With GGA-PBE, we obtain for VNbTiN$_{3}$ (P$\bar{6}$m2, no. 187) (P$\bar{6}$m2 configuration, 0% heteroatomic pairs) a density of 6.585 g cm⁻³, an average nearest-neighbour interatomic distance of 2.135 Å, a lattice parameter along the a axis of 2.875 Å and a lattice constant c of 16.46 Å.
Calculations on Hf2ZrTiO8 (P-42m) (+2.4% biaxial strain in the (001) plane, other dimensions held) with GGA-PBEsol (remark: doubtful) yield a hole conductivity effective mass (directional harmonic mean) of 2.481 m_0.
With PBE+D3(BJ), we obtain for 2H-tungsten diselenide (P6$_{3}$/mmc, no. 194) (biaxial ε$_{∥}$ = +1.2%, (0001) plane) an E$_{strain}$ of 3.946 meV per atom and an average of the two in-plane principal stresses (tension taken as positive) of 2.672 GPa.
Calculations on a two-dimensional (2D) nanosheet of molybdenum ditelluride (MoTe$_{2}$) (under an in-plane biaxial strain of +1%) with GGA-PBE yield an E$_{strain}$ of 2.417 meV per atom and an average in-plane stress (tensile positive) of 1.004 N/m.
With GGA-PBEsol, we obtain for Co2Mn (I4/mcm) a density of states within about 0.2 eV of the Fermi energy of 1.064 states/eV per atom, a degree of spin polarisation around E$_{F}$ of 8.25 % and a maximum site-projected spin moment of 1.225 μ_B.
Calculations on orthorhombic barium titanate ((001) plane strained biaxially by +1%, remaining dimensions unchanged) with GLLB-SC yield a computed band gap of 4.41 eV. In the lab, unstrained BaTiO3 (perovskite, P4mm) shows a band gap of 3.3 eV (approximate).
Calculations on Mo$_{2}$TiN$_{3}$ (P6$_{3}$/mmc, no. 194) with r²SCAN yield an average volume per atom of 9.8 Å³/atom.
With PBE0, we obtain for cubic SrF2 (Fm-3m) (-0.75% biaxial strain in the (001) plane) a computed lowest direct band-gap energy E$_{dir}$ of 9.944 eV.
Calculations on NiCoRuSi$_{6}$ (Imm2, no. 44) with GGA-PBEsol yield a lattice parameter along the a axis of 3.787 Å, a b-axis length of 5.529 Å, a lattice constant c of 11.49 Å, a density of 5.348 g cm⁻³ and an average nearest-neighbour interatomic distance of 2.318 Å.
With GGA-PBE, we obtain for a sheet of BiVBr6 (+2% uniaxial strain along a shortest lattice vector) a maximum site-projected spin moment of 1.928 μ_B, an E$_{strain}$ of 0.813 meV per atom and a 2D uniaxial stress σ (positive in tension) of 0.254 N/m.
With GGA-PBEsol, we obtain for ordered Ge$_{0.5}$Si$_{2.5}$N$_{4}$ (I$\bar{4}$, no. 82) a lattice parameter along the a axis of 6.500 Å, a lattice constant c of 6.546 Å, a density of 3.903 g cm⁻³, an average nearest-neighbour interatomic distance of 1.750 Å, a minimum first-shell coordination distance d$_{min}$ of Si of 1.733 Å and a maximum distance from Si to its first-shell neighbors of 1.763 Å.
Calculations on sulfur (S) (Pbam, no. 55) (uniaxially strained by +1% along [001]) with r²SCAN+rVV10 yield a density of states within about 0.2 eV of the Fermi energy of 0.474 states/eV per atom and an average Fermi velocity of 7.676 10⁵ m/s.
With PBE+D3(BJ), we obtain for VMo$_{3}$S$_{4}$Se$_{4}$ (P3m1, no. 156) ((0001) plane strained biaxially by +1%, remaining dimensions unchanged) a net magnetic moment μ of 0.07 μ_B/atom.
Calculations on NiPt$_{5}$Si$_{3}$ (Amm2, no. 38) (biaxial ε$_{∥}$ = -2%, (001) plane) with GGA-PBEsol yield a density of states within about 0.2 eV of the Fermi energy of 0.218 states/eV per atom, an E$_{strain}$ of 4.946 meV per atom and an average of the two in-plane principal stresses (tension taken as positive) of -2.779 GPa.
With GGA-PBEsol, we obtain for ZrNbCN (R3m) a lattice parameter along the a axis of 3.186 Å, a lattice constant c of 15.66 Å, a density of 7.604 g cm⁻³, an average nearest-neighbour interatomic distance of 2.233 Å, a minimum first-shell coordination distance d$_{min}$ of Zr of 2.271 Å and a maximum distance from Zr to its first-shell neighbors of 2.295 Å.
Calculations on cadmium telluride (CdTe) with bond-order (force field) yield an average volume per atom of 34.1 Å³/atom. When CdTe (F-43m) is measured, the volume is 34.01 Å³/atom (diffraction).
With PET-MAD-S 1.6 (machine-learned potential), we obtain for WMo$_{2}$O$_{9}$ (P$\bar{3}$m1, no. 164) an average volume per atom of 13.6 Å³/atom.
With PET-OMat-S (machine-learned potential), we obtain for corundum-type vanadium sesquioxide (uniaxially strained by -2% along [1$\bar{1}$00]) an average volume per atom of 10.7 Å³/atom. When unstrained V2O3 (R-3c) is measured, the volume is 9.88 Å³/atom (diffraction).
With HSE06@PBE, we obtain for ordered In$_{0.25}$Al$_{0.75}$Sb (Pmm2, no. 25) (biaxial ε$_{∥}$ = -2.25%, (100) plane) a computed band gap of 1.22 eV.
With GGA-PBEsol, we obtain for Zn$_{2}$MgO$_{3}$ (P$\bar{3}$m1, no. 164) a density of 5.859 g cm⁻³ and an average nearest-neighbour interatomic distance of 2.118 Å.
With rigid-ion Morse (force field), we obtain for AlZnScO$_{4}$ (R3m, no. 160) (biaxial ε$_{∥}$ = -2%, (0001) plane) a min. optical phonon freq. at Γ (imag. as negative) of 123.5 1/cm.
With HSE06@PBE, we obtain for TaNO (C2/m, no. 12) a computed band gap of 3.58 eV. Experimentally, it has an optical gap of 2.15 eV (roughly, at an unstated temperature).
With GFN1-xTB (tight binding), we obtain for ordered WS$_{0.75}$Se$_{1.25}$ (P3m1, no. 156) an average electron effective mass of 0.75 m_0.
Calculations on a sheet of Sb2Se2Te (-1.5% biaxial strain in its plane) with LDA yield a computed band gap of 0.82 eV.